DFT results

Crystal & Space group & Case & Theory & Volume [Å³ per atom] & expt. \\
\hline
C15H15N3O2 & P-1 & at 1 GPa & SevenNet-0+D3(BJ) (machine-learned potential) & 8 & C15H15N3O2 (P-1) at ambient pressure: volume 9.46 Å³/atom (120 K, diffraction) \\
Be3Mg2SSe4 & R3m & - & r²SCAN & 20 & - \\
Mo2V5Ti & I4/mmm & - & MACE-MPA-0 (machine-learned potential) & 14 & - \\
InPd6Gd2 & P-3m1 & - & SOGGA & 18 & - \\
Ir6TaHf2Sc3 & Cmmm & - & HSE06 & 17 & - \\
Co2Ta & I4/mmm & - & HSE06 & 14 & Co2Ta (Fd-3m): volume 12.59 Å³/atom (diffraction) \\
ordered Si0.5Sn0.5 & P63mc & - & TPSS & 28 & - \\
PtLaSbO6 & P312 & - & SevenNet-l3i5 (machine-learned potential) & 14 & - \\
HgLi2GeS3Se & Cm & - & AM05 & 22 & - \\
C8H16N2O8S2 & P-1 & under 4.5 GPa & PET-MAD-S 1.6+D3(BJ) (machine-learned potential) & 8 & C8H16N2O8S2 (P-1) at ambient pressure: volume 9.32 Å³/atom (295 K, diffraction) \\
NbPb2O4 & I4/mmm & - & r²SCAN & 15 & - \\
AlNaSiTe4 & I-4 & - & rSCAN & 35 & - \\
rock-salt zinc telluride & Fm-3m & - & PET-MAD-S 1.6 (machine-learned potential) & 24 & ZnTe (F-43m): volume 28.08 Å³/atom (diffraction) \\
Al2La4O & I4/mmm & - & MACE-MPA-0 (machine-learned potential) & 28 & - \\
ZrNbGaC & P-6m2 & - & PET-OMat-S (machine-learned potential) & 16 & - \\
alpha-titanium & - & - & optB88-vdW & 17 & volume 17.66 Å³/atom (diffraction) \\